According to DFT-PBEsol, the Li-Mg-Pd-Zn compound LiMgPdZn in F-43m has a formation energy of -0.46 eV per atom. According to r²SCAN+rVV10, double perovskite Cs2NaLaCl6 has a formation energy of -2.53 eV per atom. Experimentally, Cs2NaLaCl6 (Fm-3m) has a formation enthalpy of -2.478 eV/atom (ideal cryolite (elpasolite), cubic, single crystal, 298 K, solution calorimetry with thermochemical cycle). At the r²SCAN+rVV10 level, the cesium mercury selenide Cs2HgSe2 in Pbam shows a formation energy of -1.05 eV per atom. At the rev-vdW-DF2 level, Li3H(OH)2 in I4/mmm shows a formation energy of -1.26 eV per atom. At the r²SCAN+rVV10 level, the potassium vanadium fluoride K5V3F20 in P2_1/c shows a formation energy of -3.08 eV per atom. According to DFT-r2SCAN, the lithium beryllium aluminum germanide Li4Be2AlGe in P-6m2 has a formation energy of -0.09 eV per atom. At the DFT-PBEsol level, NaCl-type LaSb shows a formation energy of -1.25 eV per atom. When LaSb (Fm-3m) is measured, the formation enthalpy is -70.8 kcal/mol, or -1.54 eV/atom (NaCl type). According to DFT-r2SCAN, Li5NbSi2O9 in P1 has a formation energy of -2.64 eV per atom. According to DFT-r2SCAN, LaRu3Si2 in P6/mmm has a formation energy of -0.69 eV per atom. According to DFT-r2SCAN, the Na-Ac-Rh compound NaAcRh4 in F-43m has a formation energy of -0.25 eV per atom. At the DFT-r2SCAN level, Cs4 S5 Te1 in P1 shows a formation energy of -1.00 eV per atom. At the DFT-r2SCAN level, the lithium palladium phosphide Li2PdP in R3m shows a formation energy of -0.70 eV per atom.